compound  space group  system  experiment  functional  result
α-MoO3  Pnma  +1% uniaxial strain along [100]  MoO3 (alpha, orthorhombic layered, Pnma): a = 3.962, b = 13.86, c = 3.697 Å (powder, Pbnm setting, diffraction, on the paper's own axes); unstrained MoO3 (Pnma): density 4.696 g/cm³ (299 K)  rev-vdW-DF2  a-axis length 14.28 Å; b-axis lattice constant 3.700 Å; lattice parameter c 3.899 Å; ρ_calc 4.641 g cm⁻³; average distance from each atom to its closest neighbor 1.770 Å; shortest Mo–X distance (X in the first shell) 1.684 Å
Pb5Sn5S6Te4  Cm  +1.2% biaxial strain in the (100) plane  -  PBEsol  longest center-to-vertex distance in the Te coordination polyhedron 3.365 Å; ε⊥ (normal to the (100) plane) -0.236 %